Calculated properties

When Hf4TiN4 (I4/m) is calculated with r²SCAN, the redness a* less yellowness b* is -7.3.
When chalcopyrite copper gallium telluride (I-42d, #122) is calculated with derived from AMSET without the carriers' screening of phonons (r2SCAN's bands fitted to HSE06's, with spin-orbit coupling), and from the phonons' Boltzmann equation (r2SCAN), the peak figure of merit with holes at 600 K for the lattice scaled from 300 K is 0.273.
We ran r²SCAN on the (01-18) facet of barium zirconium borate (BaZr(BO₃)₂) (R-3c, #167) and found that its surface energy is 0.78 J/m2.
When Ca2Mn3O8 (C2/m) is measured, the volume is 11.53 Å³/atom (diffraction). When Ca₂Mn₃O₈ (C2/m, #12) is calculated with r²SCAN, the volume is 11.4 Å³/atom.
We ran Boltzmann equation in r2SCAN+rVV10 on Cu2BeSiS4 (I-4) and found that its share of the lattice thermal conductivity that is tunnelling between modes at 300 K by the Boltzmann equation in r2SCAN is 1.41 %, its ratio of the best direction's lattice thermal conductivity to the worst's at 300 K by the Boltzmann equation in r2SCAN is 1.01, its lattice thermal conductivity in its worst direction at 300 K by the Boltzmann equation in r2SCAN is 8.45 W/(m K), its mean width of the phonons, as a share of their frequency, in r2SCAN with dispersion forces at 300 K is 1.7 % and its mean lattice thermal conductivity at 300 K by the Boltzmann equation in r2SCAN is 8.48 W/(m K).
We ran HSE06, with r2SCAN's spin-orbit correction on GeBrF (Pnma, #62) and found that its computed band gap in the photodiode is 3.91 eV.
When Sc₃IrAg₂ (Cmmm, #65) is calculated with Meep, on r2SCAN, the wire-grid extinction ratio at 248 nm is 28.1 dB and the wire-grid transmittance at 248 nm is 45 %.
We ran r²SCAN on Nb3Au2 (I4/mmm) and found that its density is 12.63 g/cm³, its energy above competing phases is -33 meV/atom, its cohesive energy is 5.42 eV/atom and its states at Fermi level is 0.68 per eV per atom.